First-principles data

β-Cu3Sb was studied in r2SCAN+rVV10, where its volumetric mass density equals 8.96 g cm⁻³, its decomposition energy (negative if stable) equals 203 meV atom⁻¹, its atomization energy per atom equals 3.58 eV/atom and its DOS(EF) equals 0.26 per eV per atom. Within r2SCAN, Y2NbBe4S (space group R-3m) is found to have a shear modulus of elasticity of 80 GPa and a modulus of elasticity of 192 GPa. Within HSE06, KBiPt2O6 (space group C2/m) is found to have a computed minimum direct band gap of 1.61 eV. rhombohedral AuK3Se2 (space group R-3c) was studied in PBE, where its V/N equals 36 Å³/atom. Measurements on it find a volume of 34.49 Å³/atom (diffraction). Within PBE+U, Co2CrF6 (space group P42/mnm) is found to have a maximum magnetic moment on an individual atom of 3.19 μ_B, a net magnetization of 0.00 T and an energy change from FM to the most stable non-FM ordering of -29 meV per magnetic atom. Within PBE, orthorhombic BaO (space group Cmcm) is found to have a net magnetization of 0.0 μB per atom. Within r2SCAN, BIBO (BiB3O6) is found to have an electronic part of the relative permittivity at the r²SCAN level of 3.31. In experiments on it, the electronic permittivity is 2.9 (monoclinic, single crystal, along b, 300 K, polarized IR reflectivity). cubic SnMgCa2 (space group Fm-3m) was studied in r2SCAN, where its volumetric mass density equals 3.26 g cm⁻³, its decomposition energy (negative if stable) equals 106 meV atom⁻¹, its atomization energy per atom equals 2.76 eV/atom and its DOS(EF) equals 0.36 per eV per atom.